DFT results

| Crystal | Space group | System | measured | Functional | Atomic volume [Å³/atom] |
|---|---|---|---|---|---|
| Pb2NiTeO6 | C2/m | - | - | r²SCAN | 13 |
| Li2CaSiO4 | I-42m | - | volume = 10.33 Å³/atom (diffraction) | r2SCAN+rVV10 | 10 |
| cubic double perovskite AgBa2IO6 | - | - | - | GGA-PBE | 16 |
| BaCu2Zn3 | Cmcm | - | - | r²SCAN | 18 |
| Sr(N3)2 | Fd-3m | - | - | r²SCAN | 84 |
| Li4Rh9Zn3Ga2 | P-3m1 | - | - | r²SCAN | 13 |
| Ta2ReB3 | Cmcm | - | - | GGA-PBE | 11 |
| fcc Th | - | - | volume = 32.86 Å³/atom (diffraction) | r²SCAN | 32 |
| NiPdHg4 | P4/mmm | - | - | r²SCAN | 21 |
| MnInAlTe4 | I-4 | - | - | r²SCAN | 34 |
| Zr5FeSn2 | I4/mcm | - | - | r²SCAN | 21 |
| Ba2Pd6Zn11 | R-3m | - | - | r²SCAN | 17 |
| SrCaMn2O4 | R-3m | - | - | r2SCAN+U | 13 |
| TlBeCl4 | P-3 | - | - | rev-vdW-DF2 | 24 |
| Hf2IrAl3 | P63/mmc | - | - | r²SCAN | 17 |
| TiI2F2 | Immm | non-spin-polarized | - | r2SCAN+D4 | 28 |
| Fe2Mo2O9 | I4/m | - | - | r2SCAN+U | 22 |
| La2Co15Ni2 | R-3m | - | - | r²SCAN | 13 |
| Ba8PdTe5O24 | R3m | - | - | r²SCAN | 15 |
| Os3As2P4 | P2/m | - | - | r²SCAN | 16 |
| La2CdAl3 | P6/mmm | - | - | r²SCAN | 25 |
| NaSnAs | P63mc | - | - | r²SCAN | 27 |
| Mn2FeTiO6 | P1 | - | - | r2SCAN+U | 11 |
| K2TlVO4 | Ccc2 | - | - | r²SCAN | 18 |
| Hf2Ni2Sn | Immm | - | - | r²SCAN | 17 |
| InCr2VS6 | R-3 | - | - | r2SCAN+rVV10 | 19 |
| Cs3Al7O12 | R3m | - | - | r²SCAN | 14 |
| La3Mg4Cd4 | R-3m | - | - | r²SCAN | 27 |
| PdAu2Ga6 | P-3m1 | - | - | r²SCAN | 18 |
| InTaS3I | Cmc21 | - | - | r2SCAN+rVV10 | 28 |
| NiIrBe2 | Fm-3m | - | - | r²SCAN | 10 |
| MgBe2(PO4)2 | C2 | - | - | HSE | 11 |